Mo₃TaSe₇Te (P1), P(Se) (site 1 of 7), 1 in 14
functional: HSE06+D3(BJ)
electronic DOS in a window of about ±0.4 eV centered on the Fermi energy: 0.274 states/eV per atom

thortveitite (Sc₂Si₂O₇), Te(Sc), 1 in 8
functional: mTASK
computed HOMO-LUMO energy gap ΔEHL: 1.732 eV

AgAu₂Ba₈P (P2/m)
functional: DFT-r2SCAN
electronic DOS in a window of about ±0.4 eV centered on the Fermi energy: 0.827 states/eV per atom

Pd6TeSe7 (Cm)
functional: rVV10
ΔEf: -0.23 eV per atom

ScSi(001) surface (Pnma), 7.9 Å film
functional: DFT (LDA)
remark: doubtful: it includes the strain energy of another functional's geometry
surface formation energy: 2.04 J m⁻²

PdBaS₂, (110) film, about 11 Å thick
functional: HSEsol
electron affinity (EA): 2.69 eV

AlRu₃Sc₂ (Cmmm)
functional: DFT-PBEsol
ΔEf: -0.53 eV per atom

heazlewoodite (Ni₃S₂), (0001) face, 7.0 Å film
functional: DFT-r2SCAN
electronic DOS in a window of about ±0.2 eV centered on the Fermi energy: 0.992 states/eV per atom

SnCu₂Zr (P6₃/mmc)
functional: DFT-r2SCAN
lattice parameter a: 4.294 Å
length of lattice vector c: 8.435 Å
density: 8.309 g cm⁻³
⟨dNN⟩: 2.590 Å
minimum atomic pair distance r_min: 2.481 Å

Fe₃Cr₅Mn₃Si₅ (R3m)
functional: DFT-PBEsol
remark: doubtful
density: 6.888 g cm⁻³
⟨dNN⟩: 2.372 Å
lattice parameter a: 7.920 Å
length of lattice vector c: 9.756 Å
mean Fe–neighbor distance (14 nearest neighbors): 2.591 Å
mean Cr–neighbor distance (14 nearest neighbors): 2.592 Å

Ti3Mo2Zn, (101) film, about 9 Å thick ({310} on the underlying cubic axes), with Nb for the outermost Ti
functional: DFT-HSE06
vacuum work function: 3.53 eV

Hg2Zn3Se3Te2 (Cm), (010) surface, 4.2 Å film
functional: DFT-HSE06
computed smallest direct gap: 2.575 eV

AlNb₄B(101) surface (P4/mcc), 3.9 Å film
functional: DFT-r2SCAN
vacuum work function: 3.87 eV

Lu₂SiO₅ (P2₁/c), Ni(Si), 1 in 4
functional: DD-r2SCANH
remark: doubtful
computed maximum bandgap in the neighbourhood of the Fermi energy: 2.609 eV
experiment: undoped Lu2SiO5 (C2/c): optical gap 6.6 eV (8 K)

Al₄CdAs₄Se (R3m)
functional: r2SCAN-L
harmonic average of the effective mass of holes over crystal directions: 0.310 m_0

ZnIrY (Cmcm), Co(Ir), 1 in 12
functional: DFT-HSE06
electronic DOS in a window of about ±0.4 eV centered on the Fermi energy: 0.393 states/eV per atom

NiPd₃Co₂(112̄0) surface (P3m1), 6.6 Å film
functional: DFT-PBEsol
vacuum work function: 4.71 eV

Al₄In₃As₅Sb₂ (Cm)
functional: SCAN
computed maximum bandgap in the neighbourhood of the Fermi energy: 0.508 eV
computed HOMO-LUMO energy gap ΔEHL: 0.508 eV

MnFe2Al3, (101) film, about 8 Å thick ({310} on the underlying cubic axes), with Ga for the outermost Al
functional: PBEsol+DMFT
largest screened d-shell local moment in the paramagnetic phase: 2.905 Bohr magnetons
largest instantaneous d-shell moment m_inst: 3.205 Bohr magnetons

InPdTb (P6̄2m)
functional: HISS
electronic DOS in a window of about ±0.2 eV centered on the Fermi energy: 0.423 states/eV per atom
spin polarisation near the Fermi level: 2.47 %
highest spin moment of any atom: 6.120 Bohr magnetons

Sn₄Rh₆La (P6̄m2), Pt(Rh) (12-fold site), 1 in 18
functional: r2SCAN+SOC
electronic DOS in a window of about ±0.4 eV centered on the Fermi energy: 0.454 states/eV per atom

Ru₂ZrGe₂ (I4/mmm)
functional: AM05
remark: doubtful: it includes the strain energy of another functional's geometry
ΔEf: -0.46 eV per atom

Sn₂Mn₂Cu (Pmma)
functional: optB86b-vdW
remark: doubtful: it includes the strain energy of another functional's geometry
ΔEf: 0.07 eV per atom

BeZn4Te5 (R3m), Li substituting for Zn (site 3 of 4), 1 in 16
functional: r2SCAN+D3(BJ)
computed maximum bandgap in the neighbourhood of the Fermi energy: 2.130 eV
computed HOMO-LUMO energy gap ΔEHL: 0.000 eV